{"compound": "CaYTeSe (11-20) surface", "space_group": "R3m, #160", "system": "film thickness 4.2 Å", "method": "DFT (r2SCAN)", "surface formation energy [J m-2]": 0.73}
{"compound": "MgCdI4", "space_group": "P2/m", "method": "PBEsol+D3(BJ)", "calculated Eg (direct) [eV]": 2.118}
{"compound": "InSb", "space_group": "P3m1, #156", "system": "Se substitutional on In, on 1 of 18 sublattice sites", "method": "hybrid DFT (HSE06)", "remark": "doubtful: it includes the strain energy of another functional's geometry", "substitution energy [eV]": 2.21}
{"compound": "Mg3WN3 (001) surface", "space_group": "Cmcm, #63", "system": "film thickness 8.9 Å", "method": "hybrid DFT (HSE06)", "remark": "doubtful: it includes the strain energy of another functional's geometry", "surface formation energy [J m-2]": 1.06}
{"compound": "Ta3Mo8", "space_group": "C2/m", "method": "hybrid DFT (HSE06)", "density of states N(E) averaged over approximately EF ± 0.4 eV [states/eV per atom]": 0.390}
{"compound": "BaZn2Al (11-20) surface", "space_group": "R-3m, #166", "system": "film thickness 4.4 Å", "method": "DFT (PBEsol)", "density of states N(E) averaged over approximately EF ± 0.2 eV [states/eV per atom]": 0.615}
{"compound": "Sc5ZrIn4", "space_group": "P4/mmm, #123", "method": "r2SCAN+SOC", "density of states N(E) averaged over approximately EF ± 0.2 eV [states/eV per atom]": 0.764}
{"compound": "CaAl2O4", "space_group": "P21/m", "system": "Ta substituting for Ca, 1 in 4", "method": "DD-RSH-CAM", "calculated largest eigenvalue gap in the neighborhood of the Fermi level [eV]": 4.500, "calculated HOMO-LUMO energy gap ΔEHL [eV]": 2.625, "net spin magnetization integrated over the cell [μ_B]": 1, "maximum local spin moment [μ_B]": 0.681}
{"compound": "ordered Hf0.75Zr0.25S1.5Se0.5", "space_group": "P3m1, #156", "system": "neutral vacant Hf site (site 2 of 3), supercell size: 48 atoms, reference: pure elements", "method": "r2SCAN+D3(BJ)", "formation enthalpy [eV]": 7.96}
{"compound": "chalcopyrite CdSnP2", "system": "Ca substitutional on Sn, on 1 of 10 sublattice sites", "method": "DFT (PBEsol)", "remark": "doubtful: the moment doesn't fit the electron count, so bands are partly filled on this k-mesh", "net spin magnetization integrated over the cell [μ_B]": 1.061, "maximum local spin moment [μ_B]": 0.075}
{"compound": "Al4P3N", "space_group": "Pm-3m, #221", "method": "DFT (PBEsol)", "bulk modulus K [GPa]": 124}
{"compound": "Ca3InGa", "space_group": "Cmcm, #63", "method": "HLE17", "density of states N(E) averaged over approximately EF ± 0.2 eV [states/eV per atom]": 0.548}
{"compound": "CaRu2BGe2", "space_group": "P4/mmm, #123", "method": "hybrid DFT (HSE06)", "density of states N(E) averaged over approximately EF ± 0.4 eV [states/eV per atom]": 0.265}
{"compound": "Eu2CN2Cl2 (010) surface", "space_group": "C2/m, #12", "system": "film thickness 10.3 Å", "method": "PET-OMat-S (machine-learned potential)", "surface formation energy [J m-2]": 0.38}
{"compound": "PtAg3", "space_group": "Pm-3m", "method": "DFT (r2SCAN)", "unit cell dimension a [angstrom]": 4.051, "ρ [g/cm³]": 12.95, "average nearest-neighbor distance ⟨dNN⟩ [angstrom]": 2.865, "shortest interatomic distance [angstrom]": 2.865}
{"compound": "β-FeB", "space_group": "Pnma", "method": "BLYP", "density of states N(E) averaged over approximately EF ± 0.2 eV [states/eV per atom]": 0.807, "spin polarization near the Fermi level [%]": -76.90, "maximum local spin moment [μ_B]": 1.174, "experimental value": "ordered moment 1.1 μB (for Fe, 4 K, magnetisation)"}